Calculated properties

TiGe₇O₁₆ [Cmmm], temperature: 300 by Boltzmann equation in the hybrid HSE06 → mean lattice thermal conductivity at 300 K by the Boltzmann equation in HSE06 28.68 W/(m K), lattice thermal conductivity in HSE06 at 300 K in the worst direction 20.3 W/(m K), ratio of the best direction's lattice thermal conductivity to the worst's at 300 K by the Boltzmann equation in HSE06 2.15, mean width of the phonons, as a share of their frequency, at 300 K by the Boltzmann equation in HSE06 1.18 %
alpha-NiS [P6₃/mmc], temperature: 300 by Boltzmann equation in the hybrid HSE06 (remark: without scattering by spins) → mean lattice thermal conductivity at 300 K by the Boltzmann equation in HSE06 7.35 W/(m K), lattice thermal conductivity in its worst direction at 300 K by the Boltzmann equation in HSE06 7.20 W/(m K), ratio of the best direction's lattice thermal conductivity to the worst's at 300 K by the Boltzmann equation in HSE06 1.06
PbBiMnO4 [P21/c], temperature: 300 by Boltzmann equation in the hybrid HSE06 (remark: without scattering by spins) → mean lattice thermal conductivity at 300 K by the Boltzmann equation in HSE06 0.98 W/(m K), lattice thermal conductivity in its worst direction at 300 K by the Boltzmann equation in HSE06 0.63 W/(m K), ratio of the best direction's lattice thermal conductivity to the worst's at 300 K by the Boltzmann equation in HSE06 2.55
beta-Y₂Si₂O₇ [C2/m], temperature: 300 by Boltzmann equation in the hybrid HSE06 → mean lattice thermal conductivity at 300 K by the Boltzmann equation in HSE06 9.50 W/(m K), lattice thermal conductivity in HSE06 at 300 K in the worst direction 7.24 W/(m K), ratio of the lattice thermal conductivity in HSE06 at 300 K in the best direction to that in the worst 1.6, mean width of the phonons, as a share of their frequency, in HSE06 at 300 K 1.6 %, share of the lattice thermal conductivity that is tunnelling between modes at 300 K by the Boltzmann equation in HSE06 2.97 %; vs measured: thermal conductivity 6.3 W/(m K) (polycrystal, 295 K, steady-state thermoreflectance)
SnHfO₄ [Cmmm], temperature: 300 by Boltzmann equation in the hybrid HSE06 → mean lattice thermal conductivity at 300 K by the Boltzmann equation in HSE06 33.72 W/(m K), lattice thermal conductivity in HSE06 at 300 K in the worst direction 25.5 W/(m K), ratio of the best direction's lattice thermal conductivity to the worst's at 300 K by the Boltzmann equation in HSE06 1.88, mean width of the phonons, as a share of their frequency, at 300 K by the Boltzmann equation in HSE06 1.03 %, share of the lattice thermal conductivity that is tunnelling between modes at 300 K by the Boltzmann equation in HSE06 0.95 %
Zr₁₅Mg₄O₃₄ [P1̄], temperature: 300 by Boltzmann equation in the hybrid HSE06 → mean lattice thermal conductivity at 300 K by the Boltzmann equation in HSE06 1.93 W/(m K), lattice thermal conductivity in its worst direction at 300 K by the Boltzmann equation in HSE06 1.74 W/(m K), ratio of the best direction's lattice thermal conductivity to the worst's at 300 K by the Boltzmann equation in HSE06 1.19, mean width of the phonons, as a share of their frequency, at 300 K by the Boltzmann equation in HSE06 5.16 %, share of the lattice thermal conductivity that is tunnelling between modes at 300 K by the Boltzmann equation in HSE06 55.83 %
MgGeN₂ [I4̄2d], temperature: 300 by Boltzmann equation in the hybrid HSE06 → mean lattice thermal conductivity at 300 K by the Boltzmann equation in HSE06 68.85 W/(m K), lattice thermal conductivity in its worst direction at 300 K by the Boltzmann equation in HSE06 67.02 W/(m K), ratio of the best direction's lattice thermal conductivity to the worst's at 300 K by the Boltzmann equation in HSE06 1.08, mean width of the phonons, as a share of their frequency, at 300 K by the Boltzmann equation in HSE06 0.36 %, share of the lattice thermal conductivity that is tunnelling between modes at 300 K by the Boltzmann equation in HSE06 0.57 %
ScAlB₂O₆ [R3̄], temperature: 300, grain: 20 by Boltzmann equation in the hybrid HSE06 → mean lattice thermal conductivity at 300 K by the Boltzmann equation in HSE06 20.88 W/(m K), lattice thermal conductivity in its worst direction at 300 K by the Boltzmann equation in HSE06 18.97 W/(m K), ratio of the best direction's lattice thermal conductivity to the worst's at 300 K by the Boltzmann equation in HSE06 1.15, mean width of the phonons, as a share of their frequency, at 300 K by the Boltzmann equation in HSE06 0.84 %, share of the lattice thermal conductivity that is tunnelling between modes at 300 K by the Boltzmann equation in HSE06 1.76 %, mean lattice thermal conductivity in HSE06 at 300 K in grains of 20 nm 8 W/(m K)
Pd₂MgBaO₆ [P3̄1m], temperature: 300 by Boltzmann equation in the hybrid HSE06 → mean lattice thermal conductivity at 300 K by the Boltzmann equation in HSE06 10.57 W/(m K), lattice thermal conductivity in HSE06 at 300 K in the worst direction 2.46 W/(m K), ratio of the lattice thermal conductivity in HSE06 at 300 K in the best direction to that in the worst 6, mean width of the phonons, as a share of their frequency, in HSE06 at 300 K 1.0 %, share of the lattice thermal conductivity that is tunnelling between modes at 300 K by the Boltzmann equation in HSE06 1.99 %
h-MgO, temperature: 300, grain: 20 by Boltzmann equation in the hybrid HSE06 → mean lattice thermal conductivity at 300 K by the Boltzmann equation in HSE06 78.01 W/(m K), lattice thermal conductivity in its worst direction at 300 K by the Boltzmann equation in HSE06 56.11 W/(m K), ratio of the best direction's lattice thermal conductivity to the worst's at 300 K by the Boltzmann equation in HSE06 2.17, mean width of the phonons, as a share of their frequency, at 300 K by the Boltzmann equation in HSE06 0.80 %, share of the lattice thermal conductivity that is tunnelling between modes at 300 K by the Boltzmann equation in HSE06 0.00 %, mean lattice thermal conductivity in HSE06 at 300 K in grains of 20 nm 19.6 W/(m K); vs measured: MgO (Fm-3m): thermal conductivity 38 W/(m K) (polycrystal, 311 K, spectroscopically pure)
α-GeTe [R3m], temperature: 300 by Boltzmann equation in the hybrid HSE06 → mean lattice thermal conductivity at 300 K by the Boltzmann equation in HSE06 4.24 W/(m K), lattice thermal conductivity in its worst direction at 300 K by the Boltzmann equation in HSE06 2.75 W/(m K), ratio of the best direction's lattice thermal conductivity to the worst's at 300 K by the Boltzmann equation in HSE06 1.81, mean width of the phonons, as a share of their frequency, at 300 K by the Boltzmann equation in HSE06 1.46 %, share of the lattice thermal conductivity that is tunnelling between modes at 300 K by the Boltzmann equation in HSE06 1.13 %; vs measured: thermal conductivity 3 W/(m K) (300 K, lattice part)
wurtzite AlP, temperature: 300 by Boltzmann equation in the hybrid HSE06 → mean lattice thermal conductivity at 300 K by the Boltzmann equation in HSE06 93.42 W/(m K), lattice thermal conductivity in HSE06 at 300 K in the worst direction 89.0 W/(m K), ratio of the best direction's lattice thermal conductivity to the worst's at 300 K by the Boltzmann equation in HSE06 1.08, mean width of the phonons, as a share of their frequency, at 300 K by the Boltzmann equation in HSE06 0.31 %, share of the lattice thermal conductivity that is tunnelling between modes at 300 K by the Boltzmann equation in HSE06 0.05 %; vs measured: AlP (zincblende, F-43m): thermal conductivity 0.9 W/(cm K)
cristobalite-type BPO4 [I-4], temperature: 300 by Boltzmann equation in the hybrid HSE06 → mean lattice thermal conductivity at 300 K by the Boltzmann equation in HSE06 49.59 W/(m K), lattice thermal conductivity in its worst direction at 300 K by the Boltzmann equation in HSE06 43.59 W/(m K), ratio of the best direction's lattice thermal conductivity to the worst's at 300 K by the Boltzmann equation in HSE06 1.21, mean width of the phonons, as a share of their frequency, at 300 K by the Boltzmann equation in HSE06 0.70 %, share of the lattice thermal conductivity that is tunnelling between modes at 300 K by the Boltzmann equation in HSE06 0.00 %
Pd₃CuO₄ [Pmna], temperature: 300 by Boltzmann equation in the hybrid HSE06 (remark: without scattering by spins) → mean lattice thermal conductivity at 300 K by the Boltzmann equation in HSE06 73.97 W/(m K), lattice thermal conductivity in its worst direction at 300 K by the Boltzmann equation in HSE06 67.04 W/(m K), ratio of the best direction's lattice thermal conductivity to the worst's at 300 K by the Boltzmann equation in HSE06 1.16
CaBi3Ge3Sb5O24 [P3], temperature: 300 by Boltzmann equation in the hybrid HSE06 → mean lattice thermal conductivity at 300 K by the Boltzmann equation in HSE06 4.19 W/(m K), lattice thermal conductivity in HSE06 at 300 K in the worst direction 2.15 W/(m K), ratio of the lattice thermal conductivity in HSE06 at 300 K in the best direction to that in the worst 2.4, mean width of the phonons, as a share of their frequency, in HSE06 at 300 K 1.4 %, share of the lattice thermal conductivity that is tunnelling between modes at 300 K by the Boltzmann equation in HSE06 10.89 %
Zn2Be11S12 [C2], temperature: 300 by Boltzmann equation in the hybrid HSE06 → mean lattice thermal conductivity at 300 K by the Boltzmann equation in HSE06 24.81 W/(m K), lattice thermal conductivity in its worst direction at 300 K by the Boltzmann equation in HSE06 4.60 W/(m K), ratio of the best direction's lattice thermal conductivity to the worst's at 300 K by the Boltzmann equation in HSE06 7.63, mean width of the phonons, as a share of their frequency, at 300 K by the Boltzmann equation in HSE06 0.58 %, share of the lattice thermal conductivity that is tunnelling between modes at 300 K by the Boltzmann equation in HSE06 2.45 %